Li2AgAsI6 (R-3) by PBE0 => volume per atom 31.9 Å^3/atom
HgSnSeTe (No. 38) by r²SCAN+rVV10 => volume per atom 28.4 Å^3/atom
TiFe3In2 (No. 123) by PET-OMat-S (machine-learned potential) => volume per atom 15.1 Å^3/atom
Hf3TiS8 (R-3m) by r²SCAN+D3(BJ) => volume per atom 22.0 Å^3/atom
MnAgCuAl (No. 216), -2% biaxial strain in the (001) plane by MACE-MPA-0 (machine-learned potential) => volume per atom 14.8 Å^3/atom
PbBeZn2Se4 (No. 156) by GGA-PBEsol => volume per atom 23.9 Å^3/atom
NaPbLaBr6 (No. 143) by GGA-PBEsol => volume per atom 28.0 Å^3/atom
Fe3Pt2Pd3 (No. 115), +1.5% biaxial strain in the (001) plane by EAM (force field) => volume per atom 13.5 Å^3/atom
V4Pd5Pt3 (No. 5), +4.5% biaxial strain in the (001) plane by r²SCAN => volume per atom 14.8 Å^3/atom
Ba2CuH6 (No. 139) by SevenNet-0 (machine-learned potential) => volume per atom 13.8 Å^3/atom
Ge4SSe2Te (No. 10), at 1.5 GPa by r²SCAN => volume per atom 22.1 Å^3/atom
MnPb4 (No. 69), +1% biaxial strain in the (001) plane by CHGNet 0.3.0 (machine-learned potential) (remark: not the ground state) => volume per atom 31.3 Å^3/atom
PdTiNi2Ge2 (No. 187) by MS-B86bl => volume per atom 13.7 Å^3/atom
BiSeI (bismuth selenoiodide) (No. 11) by rev-vdW-DF2 => volume per atom 35.7 Å^3/atom [lab value: BiSeI (Pnma): volume = 32.34 Å³/atom (293 K, diffraction)]
TiNbNi2Cu (No. 40) by MACE-MPA-0 (machine-learned potential) => volume per atom 14.0 Å^3/atom
Mg3Zr4Al (No. 123) by r²SCAN => volume per atom 21.2 Å^3/atom
C2H18HgN2O12S2 (P-1), at 1 GPa by MACE-MPA-0+D3(BJ) (machine-learned potential) => volume per atom 9.0 Å^3/atom
Pb4Si7C (P3m1) by GGA-PBEsol => volume per atom 24.3 Å^3/atom
Sn2Zn2TeSSe2 (P3m1), at 4 GPa by rev-vdW-DF2 => volume per atom 25.0 Å^3/atom
Co2Pt (No. 164) by rMS-RPBEl => volume per atom 12.5 Å^3/atom
LaScCu2O4 (No. 164) by GGA-PBEsol => volume per atom 15.3 Å^3/atom
B3 magnesium telluride, at 1.5 GPa by BLYP => volume per atom 34.3 Å^3/atom [lab value: MgTe (P63mc) at ambient pressure: volume = 33.00 Å³/atom (diffraction)]
Ca3Ni8Cd (No. 160), at 5 GPa by SOGGA => volume per atom 13.6 Å^3/atom
Cd6S5Te (No. 146), at 3 GPa by HSE06 => volume per atom 25.7 Å^3/atom